Computed values

rev-vdW-DF2 run on body-centered cubic Mo finished: atomic volume = 15.6 Å³/atom; vs experimental value: volume 15.59 Å³/atom (diffraction)
LAK run on trigonal Bi₂Mg₃ finished: K0 = 35 GPa; vs experimental value: bulk modulus 38.4 GPa (resonant ultrasound spectroscopy)
DFT-PBE run on D022 Al₃V finished: heat of formation = -0.28 eV per atom; vs experimental value: formation enthalpy -111 kJ/mol, or -0.288 eV per atom (at 298 K, by calorimetry)
revPBE+D3 run on alpha-IrV in Cmmm, orthorhombic finished: heat of formation = -0.53 eV per atom
r²SCAN+D4 run on rock-salt CaO finished: maximum phonon frequency at Γ with the non-analytical term correction = 570 cm⁻¹, longitudinal optical phonon frequency at the Γ point = 570 cm⁻¹; vs experimental value: zone-centre LO phonon 575 cm⁻¹ (cubic, infrared reflectance)
revPBE run on columbite MgNb₂O₆ finished: a = 14.431 angstrom, length of lattice vector b = 5.847 angstrom, cell length c = 5.095 angstrom; vs experimental value: a = 14.188, b = 5.7, c = 5.033 Å (diffraction, on the paper's own axes)
r²SCAN+D3 run on cubic TeZn finished: K0 = 52 GPa; vs experimental value: bulk modulus 51 GPa (zincblende)
MS2 run on InNbO₄ in P2/c, monoclinic finished: heat of formation = -2.28 eV per atom
rVV10 run on 1T-FeI₂ (remark: in its own antiferromagnetic order) finished: net spin moment = 0.00 μB per atom
DFT-r2SCAN run on elpasolite Cl₆Cs₂FeNa finished: energy of cohesion = 3.32 eV per atom
B3LYP run on diamond cubic Si in Fd-3m finished: transverse optical phonon frequency at the Γ point = 518 cm⁻¹, longitudinal optical phonon frequency at the Γ point = 518 cm⁻¹; vs experimental value: zone-centre TO phonon 520 cm⁻¹ (diamond, degenerate with LO, Raman), zone-centre LO phonon 520 cm⁻¹ (diamond, degenerate with TO, Raman)
B3LYP run on C15 Ir₂Sc in Fd3̄m, cubic finished: atomic volume = 17.1 Å³/atom; vs experimental value: volume 16.53 Å³/atom (diffraction)
vdW-DF-cx run on Au₂Er in I4/mmm, tetragonal finished: a = 3.653 angstrom, cell length c = 8.898 angstrom; vs experimental value: a = 3.665, c = 8.932 Å (CaC2 type)
PBE0 run on CaWO4 in I41/a (remark: the highest polar mode's) finished: transverse optical phonon frequency at the Γ point = 806 cm⁻¹
RPBE run on GaZr₂ in I4/mcm, tetragonal finished: atomic volume = 21.0 Å³/atom; vs experimental value: volume 20.39 Å³/atom (diffraction)
DFT-r2SCAN run on zinc-blende SZn finished: C33 = 108 GPa, C44 = 51.1 GPa, C66 = 51.1 GPa; vs experimental value: C44 46.13 GPa (cubic, single crystal, 298 K, constant E)
DFT-PBEsol run on AuIn2 in Fm-3m finished: C33 = 92.8 GPa, C44 = 23.9 GPa, C66 = 23.9 GPa
revPBE+D3 run on K₆P₅S₂₀Yb₃ in C2/c, monoclinic (remark: it relaxed far from the starting structure) finished: heat of formation = -1.01 eV per atom
DFT (LDA) run on AgIO₃ in Pca2₁, orthorhombic finished: atomic volume = 14.0 Å³/atom; vs experimental value: volume 15.94 Å³/atom (diffraction)
PBE0 run on Na2Ta4O11 in R-3c, on the r2SCAN structure finished: calculated minimum direct energy gap = 5.94 eV; vs experimental value: smallest direct gap 4.5 eV (powder, UV-vis diffuse reflectance)
DFT-r2SCAN run on FeB-type YPt in Pnma finished: atomic volume = 22.1 Å³/atom
DFT-r2SCAN run on KTaO3 in Pm-3m (remark: the highest polar mode's) finished: transverse optical phonon frequency at the Γ point = 530 cm⁻¹
vdW-DF-cx run on C40 Si₂Ta finished: atomic volume = 14.4 Å³/atom; vs experimental value: volume 14.47 Å³/atom (diffraction)
DFT-r2SCAN run on RbSb in P2₁2₁2₁, orthorhombic finished: calculated electronic band gap = 0.81 eV; vs experimental value: band gap 0.88 eV
revPBE+D3 run on Cs₂HgS₈Sn₃ in P2₁2₁2₁, orthorhombic finished: heat of formation = -0.64 eV per atom
DFT-PBE run on Ag₅CsTe₃ in P4₂/mnm, tetragonal finished: a = 14.887 angstrom, cell length c = 4.647 angstrom; vs experimental value: a = 14.672, c = 4.601 Å (diffraction)
DFT (LDA) run on KSbSe₂ in P1̄, triclinic finished: heat of formation = -0.68 eV per atom
BEEF-vdW run on NaP₂S₆Sm in P2₁/c, monoclinic finished: a = 11.924 angstrom, length of lattice vector b = 7.402 angstrom, cell length c = 11.189 angstrom, β = 111.36 °
MS2 run on In₂Na₂S₆Si in Cc, monoclinic finished: calculated minimum direct energy gap = 2.79 eV; vs experimental value: band gap 3.27 eV (monoclinic)
B3LYP run on MnO₃Ti-I, based on the r²SCAN + U crystal structure finished: calculated electronic band gap = 3.70 eV
DFT-PBEsol run on alpha-F₃Ga finished: heat of formation = -2.63 eV per atom; vs experimental value: formation enthalpy -1163 kJ/mol (hexagonal)
r²SCAN-L run on AsK₃Se₁₁Ta₂ in Cc, monoclinic finished: atomic volume = 28.7 Å³/atom; vs experimental value: volume 27.78 Å³/atom (diffraction)